Computed values

Calculations on barium (#229) with PBE0 yield an elastic constant C33 of 11.0 GPa, an elastic constant C44 of 10.5 GPa and an elastic constant C66 of 10.5 GPa. Experimentally, Ba (Im-3m) has a C44 of 9.5 GPa (300 K, inelastic neutron scattering).

Calculations on C15 Cr₂Nb with r²SCAN yield a bulk modulus of 243 GPa. Measurements on Cr2Nb (Fd-3m) find a bulk modulus of 229.4 GPa (experiment quoted from Chu et al. 1995).

With revPBE, we obtain for rock-salt KCl (Fm-3m) a bulk modulus of 13 GPa. Experiment gives it a bulk modulus of 18.1 GPa (295 K, Voigt-Reuss-Hill average of measured elastic constants).

Calculations on 1T-zirconium disulfide with PBE+D3 yield a static dielectric constant of 36.5. In experiments on it, the static permittivity is 34.5 (CdI2 type, in the basal plane, 298 K, infrared reflectance).

Calculations on strontium bismuth niobate (#36) with RPBE yield a volume of 15.2 Å³ per atom. Experimentally, it has a volume of 13.53 Å³/atom (diffraction).

Calculations on D022 titanium trialuminide (at the r²SCAN equilibrium geometry) with RPA yield a cohesive energy of 3.97 eV per atom.

With B3LYP, we obtain for zinc bromide (#142) (remark: it relaxed far from the starting structure) a calculated least direct gap of 5.00 eV.

Calculations on perovskite potassium zinc fluoride (#221) with BLYP yield a static dielectric constant of 11.5. In the lab, it shows a static permittivity of 8.6 (single crystal, infrared reflectivity at room temperature).

With r2SCANh, we obtain for pyrochlore O₇Sn₂Ta₂ a calculated band gap of 2.25 eV.

Calculations on triuranium silicide (#140) with HSEsol yield a volume of 18.8 Å³ per atom. As measured, it has a volume of 19.77 Å³/atom (diffraction).

Calculations on SmCrO3 (Pnma) with r2SCAN+D4 yield a volume of 11.2 Å³ per atom. As measured, SmCrO3 (Pm-3m) has a volume of 11.50 Å³/atom (diffraction).

Calculations on A15 SnV₃ with MACE-MPA-0 (a learned potential that was trained on PBE), at its own relaxed structure and not DFT's yield a formation energy of -0.06 eV per atom. When it is measured, the formation enthalpy is -66.9 kJ/mol (cubic, 298 K).

With revTPSS, we obtain for huebnerite manganese tungstate (remark: without LO-TO splitting) a highest zone-center phonon of 795 cm⁻¹. In the lab, MnWO4 (P2/c) shows a highest zone-centre phonon of 885 cm⁻¹ (wolframite, 298 K, highest Raman-active mode, Ag; infrared modes not listed, Raman spectroscopy).

Calculations on hexagonal Mn₅Si₃ with vdW-DF3-opt2 yield a volume of 11.3 Å³ per atom. In the lab, it shows a volume of 12.38 Å³/atom (diffraction).

Calculations on Ba₃GeS₅ (#62) with r2SCAN+rVV10 yield a lattice constant a of 12.001 Å, a lattice constant b of 9.564 Å and a lattice constant c of 8.599 Å. Experiment gives it a = 12.053, b = 9.55, c = 8.598 Å (296 K, diffraction, on the paper's own axes).

With optB88-vdW, we obtain for Si₂Th₃ (#127) a volume of 25.8 Å³ per atom. Experiment gives Si2Th3 (P4/mbm) a volume of 25.50 Å³/atom (diffraction).

With revTPSS, we obtain for Hg₃Te₄Tl₂ (#15) a lattice constant a of 12.696 Å, a lattice constant b of 7.432 Å, a lattice constant c of 13.680 Å and a cell angle β of 117.49 degrees.

Calculations on calomel (mercurous chloride) with B3LYP yield a volume of 33.5 Å³ per atom. Experimentally, it has a volume of 27.35 Å³/atom (diffraction).

With r²SCAN, we obtain for θ-Al₁₃Fe₄ a lattice constant a of 15.308 Å, a lattice constant b of 7.995 Å, a lattice constant c of 12.310 Å and a cell angle β of 107.77 degrees. In experiments on Al13Fe4 (C2/m), a = 15.495, b = 8.084, c = 12.491 Å (monoclinic, powder XRD, on the paper's own axes).

Calculations on β-LiAl (Fd-3m) with revPBE yield a formation energy of -0.17 eV per atom. As measured, it has a formation enthalpy of -13 kcal/mol (298 K).

Calculations on dicobalt boride (#140) with PBE+D3 yield a magnetic moment of 0.64 μB per atom. In experiments on it, the saturation moment per atom is 0.507 μB (printed per 3d atom).

Calculations on Au₂V (#63) with HSE06+D3 yield a volume of 16.0 Å³ per atom. Measurements on it find a volume of 15.93 Å³/atom (diffraction).

With LAK, we obtain for cobalt(II) bromide (#164) a formation energy of -0.73 eV per atom. As measured, it has a formation enthalpy of -220.9 kJ/mol (C6, 298 K).

Calculations on millerite (nickel(II) sulfide) with r2SCAN-L yield a volume of 13.9 Å³ per atom. Experiment gives it a volume of 14.02 Å³/atom (diffraction).